{"formula": "PSe2", "sg": "P2_1", "xc": "Boltzmann equation in r²SCAN+rVV10", "fraction of the phonon thermal conductivity carried by interband tunneling at 300 K (r2SCAN BTE) [%]": 8.00, "κL,max/κL,min at 300 K (r2SCAN, BTE)": 1.83, "r2SCAN BTE phonon thermal conductivity κph in the direction of poorest heat conduction at 300 K [W m-1 K-1]": 0.67, "mean phonon Γ/ω at 300 K (r2SCAN BTE) [%]": 1.50, "lattice thermal conductivity (κxx + κyy + κzz)/3 at 300 K (r2SCAN, BTE) [W m-1 K-1]": 0.90}
{"formula": "pyrochlore Cd2Ta2O7", "xc": "Boltzmann equation in r²SCAN", "fraction of the phonon thermal conductivity carried by interband tunneling at 300 K (r2SCAN BTE) [%]": 40.77, "κL,max/κL,min at 300 K (r2SCAN, BTE)": 1.00, "r2SCAN BTE phonon thermal conductivity κph in the direction of poorest heat conduction at 300 K [W m-1 K-1]": 2.14, "mean phonon Γ/ω at 300 K (r2SCAN BTE) [%]": 5.82, "average lattice thermal conductivity at 300 K (r2SCAN) [W m-1 K-1]": 2.14}
{"formula": "BeAl2SiN4", "sg": "I-42m", "xc": "Boltzmann equation in r²SCAN+rVV10", "fraction of the phonon thermal conductivity carried by interband tunneling at 300 K (r2SCAN BTE) [%]": 0.21, "κL,max/κL,min at 300 K (r2SCAN, BTE)": 1.18, "r2SCAN BTE phonon thermal conductivity κph in the direction of poorest heat conduction at 300 K [W m-1 K-1]": 109.30, "mean phonon Γ/ω at 300 K (r2SCAN BTE) [%]": 0.24, "lattice thermal conductivity (κxx + κyy + κzz)/3 at 300 K (r2SCAN, BTE) [W m-1 K-1]": 115.68}
{"formula": "ordered CdSn0.5Si0.5P2", "sg": "I-4", "xc": "Boltzmann equation in r²SCAN+rVV10", "fraction of the phonon thermal conductivity carried by interband tunneling at 300 K (r2SCAN BTE) [%]": 0.47, "r2SCAN+rVV10 anisotropy ratio (max/min) of the lattice thermal conductivity at 300 K": 1.18, "lattice thermal conductivity along the least conductive direction at 300 K (dispersion-corrected r2SCAN) [W m-1 K-1]": 10.66, "r2SCAN+vdW average phonon linewidth-to-frequency ratio at 300 K [%]": 1.0, "lattice thermal conductivity (κxx + κyy + κzz)/3 at 300 K (r2SCAN, BTE) [W m-1 K-1]": 11.91}
{"formula": "Pb2P2S6", "sg": "P2_1/c", "xc": "Boltzmann equation in r²SCAN+rVV10", "fraction of the phonon thermal conductivity carried by interband tunneling at 300 K (r2SCAN BTE) [%]": 24.90, "κL,max/κL,min at 300 K (r2SCAN, BTE)": 1.17, "r2SCAN BTE phonon thermal conductivity κph in the direction of poorest heat conduction at 300 K [W m-1 K-1]": 0.59, "mean phonon Γ/ω at 300 K (r2SCAN BTE) [%]": 4.80, "lattice thermal conductivity (κxx + κyy + κzz)/3 at 300 K (r2SCAN, BTE) [W m-1 K-1]": 0.62}
{"formula": "dolomite-type MgSn(BO3)2", "xc": "Boltzmann equation in r²SCAN", "fraction of the phonon thermal conductivity carried by interband tunneling at 300 K (r2SCAN BTE) [%]": 1.57, "κL,max/κL,min at 300 K (r2SCAN, BTE)": 1.45, "r2SCAN BTE phonon thermal conductivity κph in the direction of poorest heat conduction at 300 K [W m-1 K-1]": 12.16, "mean phonon Γ/ω at 300 K (r2SCAN BTE) [%]": 0.78, "average lattice thermal conductivity at 300 K (r2SCAN) [W m-1 K-1]": 15.8}
{"formula": "HgBeS2", "sg": "I-42d", "xc": "Boltzmann equation in r²SCAN", "fraction of the phonon thermal conductivity carried by interband tunneling at 300 K (r2SCAN BTE) [%]": 9.60, "κL,max/κL,min at 300 K (r2SCAN, BTE)": 1.17, "r2SCAN BTE phonon thermal conductivity κph in the direction of poorest heat conduction at 300 K [W m-1 K-1]": 1.82, "mean phonon Γ/ω at 300 K (r2SCAN BTE) [%]": 3.03, "average lattice thermal conductivity at 300 K (r2SCAN) [W m-1 K-1]": 2}
{"formula": "Mg5Se4S", "sg": "Immm", "xc": "Boltzmann equation in r²SCAN", "fraction of the phonon thermal conductivity carried by interband tunneling at 300 K (r2SCAN BTE) [%]": 6.35, "κL,max/κL,min at 300 K (r2SCAN, BTE)": 1.23, "r2SCAN BTE phonon thermal conductivity κph in the direction of poorest heat conduction at 300 K [W m-1 K-1]": 5.13, "mean phonon Γ/ω at 300 K (r2SCAN BTE) [%]": 3.23, "lattice thermal conductivity (κxx + κyy + κzz)/3 at 300 K (r2SCAN, BTE) [W m-1 K-1]": 5.69}
{"formula": "Cu2GeTeS2", "sg": "Imm2", "xc": "Boltzmann equation in r²SCAN", "fraction of the phonon thermal conductivity carried by interband tunneling at 300 K (r2SCAN BTE) [%]": 1.49, "κL,max/κL,min at 300 K (r2SCAN, BTE)": 1.39, "r2SCAN BTE phonon thermal conductivity κph in the direction of poorest heat conduction at 300 K [W m-1 K-1]": 5.08, "r2SCAN average phonon linewidth-to-frequency ratio at 300 K [%]": 2.6, "average lattice thermal conductivity at 300 K (r2SCAN) [W m-1 K-1]": 5.81}
{"formula": "Sc4GeTe4", "sg": "C2/m", "xc": "Boltzmann equation in r²SCAN", "fraction of the phonon thermal conductivity carried by interband tunneling at 300 K (r2SCAN BTE) [%]": 3.00, "mean phonon Γ/ω at 300 K (r2SCAN BTE) [%]": 1.20}
{"formula": "RaSb2O6", "sg": "Cmcm", "xc": "Boltzmann equation in r²SCAN", "fraction of the phonon thermal conductivity carried by interband tunneling at 300 K (r2SCAN BTE) [%]": 7.17, "κL,max/κL,min at 300 K (r2SCAN, BTE)": 2.15, "r2SCAN BTE phonon thermal conductivity κph in the direction of poorest heat conduction at 300 K [W m-1 K-1]": 4.26, "mean phonon Γ/ω at 300 K (r2SCAN BTE) [%]": 1.30, "average lattice thermal conductivity at 300 K (r2SCAN) [W m-1 K-1]": 5.98}
{"formula": "MgBe3Te4", "sg": "P-43m", "xc": "Boltzmann equation in r²SCAN", "fraction of the phonon thermal conductivity carried by interband tunneling at 300 K (r2SCAN BTE) [%]": 0.88, "κL,max/κL,min at 300 K (r2SCAN, BTE)": 1.00, "r2SCAN BTE phonon thermal conductivity κph in the direction of poorest heat conduction at 300 K [W m-1 K-1]": 19.55, "mean phonon Γ/ω at 300 K (r2SCAN BTE) [%]": 0.80, "average lattice thermal conductivity at 300 K (r2SCAN) [W m-1 K-1]": 19.6}
{"formula": "4H-PbI2", "sg": "P63mc", "xc": "Boltzmann equation in r²SCAN+rVV10", "fraction of the phonon thermal conductivity carried by interband tunneling at 300 K (r2SCAN BTE) [%]": 7.70, "κL,max/κL,min at 300 K (r2SCAN, BTE)": 2.29, "r2SCAN BTE phonon thermal conductivity κph in the direction of poorest heat conduction at 300 K [W m-1 K-1]": 0.38, "mean phonon Γ/ω at 300 K (r2SCAN BTE) [%]": 4.64, "lattice thermal conductivity (κxx + κyy + κzz)/3 at 300 K (r2SCAN, BTE) [W m-1 K-1]": 0.70, "average κ_lat (r2SCAN+vdW, 300 K, grain size 20 nm) [W m-1 K-1]": 0.420}
{"formula": "Ga2SiO5", "sg": "I4_1/amd", "xc": "Boltzmann equation in r²SCAN", "fraction of the phonon thermal conductivity carried by interband tunneling at 300 K (r2SCAN BTE) [%]": 5.59, "κL,max/κL,min at 300 K (r2SCAN, BTE)": 2.27, "r2SCAN BTE phonon thermal conductivity κph in the direction of poorest heat conduction at 300 K [W m-1 K-1]": 5.91, "mean phonon Γ/ω at 300 K (r2SCAN BTE) [%]": 2.03, "average lattice thermal conductivity at 300 K (r2SCAN) [W m-1 K-1]": 10.92}
{"formula": "chalcopyrite AgAlTe2", "xc": "Boltzmann equation in r²SCAN+rVV10", "fraction of the phonon thermal conductivity carried by interband tunneling at 300 K (r2SCAN BTE) [%]": 5.60, "κL,max/κL,min at 300 K (r2SCAN, BTE)": 1.08, "r2SCAN BTE phonon thermal conductivity κph in the direction of poorest heat conduction at 300 K [W m-1 K-1]": 1.44, "mean phonon Γ/ω at 300 K (r2SCAN BTE) [%]": 2.71, "direction-averaged lattice thermal conductivity κL at 300 K from dispersion-corrected r2SCAN [W m-1 K-1]": 1.51}
{"formula": "Bi2PdO4", "sg": "P4/ncc", "xc": "Boltzmann equation in r²SCAN", "fraction of the phonon thermal conductivity carried by interband tunneling at 300 K (r2SCAN BTE) [%]": 5.00, "κL,max/κL,min at 300 K (r2SCAN, BTE)": 1.17, "r2SCAN BTE phonon thermal conductivity κph in the direction of poorest heat conduction at 300 K [W m-1 K-1]": 4.85, "mean phonon Γ/ω at 300 K (r2SCAN BTE) [%]": 2.20, "lattice thermal conductivity (κxx + κyy + κzz)/3 at 300 K (r2SCAN, BTE) [W m-1 K-1]": 5.12}
{"formula": "CuMg2GaS4", "sg": "I-42m", "xc": "Boltzmann equation in r²SCAN", "fraction of the phonon thermal conductivity carried by interband tunneling at 300 K (r2SCAN BTE) [%]": 2.74, "κL,max/κL,min at 300 K (r2SCAN, BTE)": 1.16, "r2SCAN BTE phonon thermal conductivity κph in the direction of poorest heat conduction at 300 K [W m-1 K-1]": 5.86, "r2SCAN average phonon linewidth-to-frequency ratio at 300 K [%]": 2.3, "lattice thermal conductivity (κxx + κyy + κzz)/3 at 300 K (r2SCAN, BTE) [W m-1 K-1]": 6.48}
{"formula": "BeCdGe2P4", "sg": "I-4", "xc": "Boltzmann equation in r²SCAN+rVV10", "fraction of the phonon thermal conductivity carried by interband tunneling at 300 K (r2SCAN BTE) [%]": 0.27, "κL,max/κL,min at 300 K (r2SCAN, BTE)": 1.22, "r2SCAN BTE phonon thermal conductivity κph in the direction of poorest heat conduction at 300 K [W m-1 K-1]": 17.73, "mean phonon Γ/ω at 300 K (r2SCAN BTE) [%]": 0.47, "direction-averaged lattice thermal conductivity κL at 300 K from dispersion-corrected r2SCAN [W m-1 K-1]": 20.4}
{"formula": "CaTeO4", "sg": "Pbcn", "xc": "Boltzmann equation in r²SCAN", "fraction of the phonon thermal conductivity carried by interband tunneling at 300 K (r2SCAN BTE) [%]": 5.00, "κL,max/κL,min at 300 K (r2SCAN, BTE)": 1.83, "r2SCAN BTE phonon thermal conductivity κph in the direction of poorest heat conduction at 300 K [W m-1 K-1]": 4.24, "mean phonon Γ/ω at 300 K (r2SCAN BTE) [%]": 1.50, "average lattice thermal conductivity at 300 K (r2SCAN) [W m-1 K-1]": 5.65}
{"formula": "Ba3GeO", "sg": "Pnma", "xc": "Boltzmann equation in r²SCAN", "fraction of the phonon thermal conductivity carried by interband tunneling at 300 K (r2SCAN BTE) [%]": 22.21, "κL,max/κL,min (r2SCAN, 300 K)": 1.09, "lowest directional κL at 300 K (r2SCAN) [W m-1 K-1]": 1.05, "r2SCAN average phonon linewidth-to-frequency ratio at 300 K [%]": 5.5, "lattice thermal conductivity (κxx + κyy + κzz)/3 at 300 K (r2SCAN, BTE) [W m-1 K-1]": 1.11, "experimental value": "thermal conductivity 0.77 W/(m K) (polycrystal, 80.4% dense, 300 K, less the electrons' part, laser flash)"}
{"formula": "LaAgO2", "sg": "R-3m", "xc": "Boltzmann equation in r²SCAN", "fraction of the phonon thermal conductivity carried by interband tunneling at 300 K (r2SCAN BTE) [%]": 1.33, "κL,max/κL,min at 300 K (r2SCAN, BTE)": 1.19, "r2SCAN BTE phonon thermal conductivity κph in the direction of poorest heat conduction at 300 K [W m-1 K-1]": 7.95, "mean phonon Γ/ω at 300 K (r2SCAN BTE) [%]": 2.65, "lattice thermal conductivity (κxx + κyy + κzz)/3 at 300 K (r2SCAN, BTE) [W m-1 K-1]": 8.45, "isotropically averaged lattice contribution to the thermal conductivity for a crystallite size of 20 nm at 300 K (DFT, r2SCAN) [W m-1 K-1]": 3.32}
{"formula": "CaS", "sg": "F-43m", "xc": "Boltzmann equation in r²SCAN", "fraction of the phonon thermal conductivity carried by interband tunneling at 300 K (r2SCAN BTE) [%]": 0.92, "κL,max/κL,min at 300 K (r2SCAN, BTE)": 1.00, "r2SCAN BTE phonon thermal conductivity κph in the direction of poorest heat conduction at 300 K [W m-1 K-1]": 16.30, "mean phonon Γ/ω at 300 K (r2SCAN BTE) [%]": 1.23, "average lattice thermal conductivity at 300 K (r2SCAN) [W m-1 K-1]": 16.3}
{"formula": "rhombohedral CdSnO3", "xc": "Boltzmann equation in r²SCAN", "fraction of the phonon thermal conductivity carried by interband tunneling at 300 K (r2SCAN BTE) [%]": 2.91, "r2SCAN+rVV10 anisotropy ratio (max/min) of the lattice thermal conductivity at 300 K": 1.47, "lattice thermal conductivity along the least conductive direction at 300 K (dispersion-corrected r2SCAN) [W m-1 K-1]": 6.22, "r2SCAN+vdW average phonon linewidth-to-frequency ratio at 300 K [%]": 1.71, "average lattice thermal conductivity at 300 K (r2SCAN, dispersion-corrected for layered and chain structures) [W m-1 K-1]": 8.18}
{"formula": "Y4Ti3O12", "sg": "P1", "xc": "Boltzmann equation in r²SCAN", "fraction of the phonon thermal conductivity carried by interband tunneling at 300 K (r2SCAN BTE) [%]": 15.59, "κL,max/κL,min at 300 K (r2SCAN, BTE)": 1.42, "r2SCAN BTE phonon thermal conductivity κph in the direction of poorest heat conduction at 300 K [W m-1 K-1]": 3.54, "mean phonon Γ/ω at 300 K (r2SCAN BTE) [%]": 2.74, "lattice thermal conductivity (κxx + κyy + κzz)/3 at 300 K (r2SCAN, BTE) [W m-1 K-1]": 4.36, "isotropically averaged lattice contribution to the thermal conductivity for a crystallite size of 20 nm at 300 K (DFT, r2SCAN) [W m-1 K-1]": 2.16}